Task: estimate the r²SCAN+U result for the (001) face of sodium ferrate(IV) [P-1] (outermost layer Na, subsurface O, from the bulk band edges).
Answer: ionization potential (IP) 3.6 eV

Q: What does HSE06 hybrid DFT give for the (100) surface of C5H10CuO6 [P21] (ending in H (out of CuH2) over O (out of CO), H (out of HO), O (out of HO), HO, C (out of CO), O, H, CuH (out of CuH2) and H, from the bulk band edges)?
A: The ionization potential (IP) is 7.1 eV.

Task: estimate the HSE06 hybrid DFT result for the (100) cubic magnesium hexafluorozirconate surface (outermost layer half a plane of F, subsurface MgZrF4, from the bulk band edges).
Answer: ionization potential (IP) 11.9 eV

Q: What does HSE06 hybrid DFT give for the (100) manganese gallate surface [Fd-3m] (outermost layer half a plane of Mn, subsurface 2 O, from the bulk band edges)?
A: The ionization potential (IP) is 6.0 eV.

Task: estimate the r2SCAN meta-GGA result for the (101) scheelite-type calcium molybdate surface [I41/a] (outermost layer O, subsurface O, Mo and O, from the bulk band edges).
Answer: ionization potential (IP) 9.3 eV

Q: What does HSE06 hybrid DFT give for the (0001) Ba3MnSn2O9 surface [P-3m1] (outermost layer half a plane of Mn, subsurface BaO3, from the bulk band edges)?
A: The ionization potential (IP) is 5.3 eV.

Task: estimate the r²SCAN+rVV10 result for the (010) Mg2MnTe3 surface [Cc] (outermost layer MgMnTe2, subsurface MgMnTe2, from the bulk band edges).
Answer: ionization potential (IP) 6.0 eV

Q: What does HSE06 hybrid DFT give for the (010) ZnSeO4·H2O surface [C2/c] (outermost layer 2 O, subsurface 2 H, from the bulk band edges)?
A: The ionization potential (IP) is 9.9 eV.

Task: estimate the r²SCAN+U result for the (311) spinel cadmium ferrite surface (outermost layer half a plane of O, subsurface Fe, from the bulk band edges).
Answer: ionization potential (IP) 6.6 eV

Q: What does HSE06 hybrid DFT give for the (11-20) surface of InAlAs2 [R3m] (ending in InAlAs2 over InAlAs2, from the bulk band edges)?
A: The ionization potential (IP) is 5.3 eV.

Task: estimate the HSE06 hybrid DFT result for the (100) surface of Ag2CuVTe4 [P-42m] (ending in half a plane of Ag over 2 Te, from the bulk band edges).
Answer: ionization potential (IP) 4.4 eV

Q: What does r2SCAN meta-GGA give for the (31-1) surface of LiN3 [C2/m] (ending in N over LiN, from the bulk band edges)?
A: The ionization potential (IP) is 6.1 eV.

Task: estimate the r²SCAN+U result for the (10-1) iron fluorosulfate surface [C2/c] (outermost layer O, subsurface FeSO2F, from the bulk band edges).
Answer: ionization potential (IP) 8.9 eV

Q: What does r²SCAN+U+rVV10 give for the (20-1) alpha-CoC2O4·2H2O surface (outermost layer 2 H, subsurface O, from the bulk band edges)?
A: The ionization potential (IP) is 5.5 eV.

Q: What does r2SCAN meta-GGA give for the (10-1) Mg6SeS5 surface [C2/m] (outermost layer Mg6SeS5, subsurface Mg6SeS5, from the bulk band edges)?
A: The ionization potential (IP) is 5.5 eV.

Task: estimate the r²SCAN+rVV10 result for the (010) C2H4CuN8O2 surface [P-1] (outermost layer NH, subsurface N, from the bulk band edges).
Answer: ionization potential (IP) 6.7 eV

Task: estimate the r2SCAN meta-GGA result for the (0001) surface of La3ZnAlS7 [P63] (ending in Al over 3 S (out of 4 S) and Zn, from the bulk band edges).
Answer: ionization potential (IP) 6.3 eV

Task: estimate the HSE06 hybrid DFT result for the (100) Sr2CrNbO6 surface [Fm-3m] (outermost layer Sr2O2, subsurface CrNbO4, from the bulk band edges).
Answer: ionization potential (IP) 4.2 eV

Q: What does r²SCAN+rVV10 give for the (01-12) antimony selenide surface [R-3c] (outermost layer Se, subsurface Sb, from the bulk band edges)?
A: The ionization potential (IP) is 4.5 eV.
When Sb2Se3 (orthorhombic, Pbnm setting, Pnma) is measured, the ionisation energy is 5.13 eV ((100) face, XPS valence band edge and secondary electron cut-off).

Q: What does r2SCAN meta-GGA give for the (010) surface of BiInO3 [Pna21] (ending in O over O and O, from the bulk band edges)?
A: The ionization potential (IP) is 6.2 eV.

Task: estimate the HSE06 hybrid DFT result for the (20-1) BaCF surface [C2/m] (outermost layer F, subsurface C, from the bulk band edges).
Answer: ionization potential (IP) 5.9 eV

Q: What does r²SCAN+rVV10 give for the (100) WO(SO4)2 surface [P21/c] (outermost layer O, subsurface O, from the bulk band edges)?
A: The ionization potential (IP) is 9.4 eV.

Task: estimate the r2SCAN meta-GGA result for the (010) Zn3BeO4 surface [Pmn21] (outermost layer O, subsurface Zn, from the bulk band edges).
Answer: ionization potential (IP) 6.6 eV

Task: estimate the HSE06 hybrid DFT result for the (210) rutile germanium dioxide surface [P42/mnm] (outermost layer O, subsurface O, Ge and O, from the bulk band edges).
Answer: ionization potential (IP) 9.7 eV

Q: What does r²SCAN+rVV10 give for the (111) surface of NiS6F2 [C2/m] (ending in S over S, S (out of SF), S (out of SF) and S, from the bulk band edges)?
A: The ionization potential (IP) is 5.2 eV.

Task: estimate the r2SCAN meta-GGA result for the (010) barium pyrovanadate surface [P-1] (outermost layer O, subsurface O, O, O and BaO, from the bulk band edges).
Answer: ionization potential (IP) 7.3 eV

Q: What does r²SCAN+U give for the (010) surface of MoO(PO4) [Cc] (ending in 2 O (out of MoO2) over Mo (out of MoO2) and O, from the bulk band edges)?
A: The ionization potential (IP) is 7.4 eV.

Task: estimate the r²SCAN+rVV10 result for the (10-1) surface of Na3HoCl6 [P21/c] (ending in Cl over Cl, from the bulk band edges) (remark: 4f levels left out).
Answer: ionization potential (IP) 8.2 eV

Task: estimate the r2SCAN meta-GGA result for the (112) CuCdF4 surface [I4/mcm] (outermost layer F, subsurface 2 F, from the bulk band edges).
Answer: ionization potential (IP) 7.5 eV

Q: What does HSE06 hybrid DFT give for the (0001) SrCaF4 surface [R-3m] (outermost layer F, subsurface Sr, from the bulk band edges)?
A: The ionization potential (IP) is 9.3 eV.

Task: estimate the r²SCAN+U result for the (10-1) Ca2ScWO6 surface [P21/c] (outermost layer O, subsurface O and O, from the bulk band edges).
Answer: ionization potential (IP) 3.7 eV

Task: estimate the HSE06 hybrid DFT result for the (10-10) TbAl3Cl12 surface [P3112] (outermost layer 2 Cl, subsurface 2 Al, 4 Cl, 2 Cl, Tb (out of TbCl2) and 4 Cl, from the bulk band edges) (remark: 4f levels left out).
Answer: ionization potential (IP) 9.5 eV